formula & space group & system & functional & theoretical band gap [eV] & observed \\
\hline
C40 molybdenum disilicide & - & - & hybrid DFT (HSE06) & 0.6 & - \\
Si2SbAs3O14 & P3, No. 143 & - & HSEsol & 4.4 & - \\
hafnium monosilicide & - & (100) film, with a thickness of about 10 Å & DFT (PBEsol) & 0.0 & - \\
cubic spinel zinc indate & - & - & PBE0@PBE & 3.4 & - \\
ordered Ga0.2Al0.8Sb & Imm2, No. 44 & - & DFT (r2SCAN) & 1.3 & Ga0.2Al0.8Sb (alloy, F-43m): band gap 1.49 eV (300 K, cast ingot, p-type 8.6e17 to 2.8e18 cm-3, optical) \\
orthorhombic magnesium silicon nitride & Pna21, No. 33 & (010) surface, 6.5 Å thick layer & HSE06@PBE & 3.9 & bulk MgSiN2 (Pna21): band gap 5.6 eV (X-ray emission and absorption) \\
ordered InP0.5As0.5 & R3m, No. 160 & (11-20) surface, 10.7 Å thick layer & hybrid DFT (HSE06) & 1.4 & - \\
Au3CuSn4 & C2/m, No. 12 & (100) surface, 5.4 Å thick layer & DFT (r2SCAN) & 0.0 & - \\
ordered Ge0.75Si0.25O2 & Pmmm, No. 47 & - & HSE06@PBE & 3.7 & - \\
indium monotelluride & P63/mmc, No. 194 & sheet, 3-layer stack & DFT-LDA & 0.7 & InTe (P63/mmc): band gap 1.8 eV (film, 2 layers, scanning tunnelling spectroscopy) \\
w-boron nitride & P63mc, No. 186 & (10-10) surface, 6.6 Å thick layer & GLLB-SC & 7.2 & bulk BN (hexagonal, P63/mmc): band gap 5.97 eV (single crystal) \\
VS & Pnma & (100) surface, 8.8 Å film & DFT (PBEsol) & 0.0 & - \\